MnSe2O5 (Pbcn): calculated and measured properties

### Volume
| source | value | notes |
|---|---|---|
| experiment | 14.21 Å³/atom | diffraction |
| r²SCAN+U | 14.39 Å³/atom | calculated |

### Density
| source | value | notes |
|---|---|---|
| experiment | 4.2 g/cm³ | ZnSe2O5 type, single crystal |
| r²SCAN+U | 4.22 g/cm³ | calculated |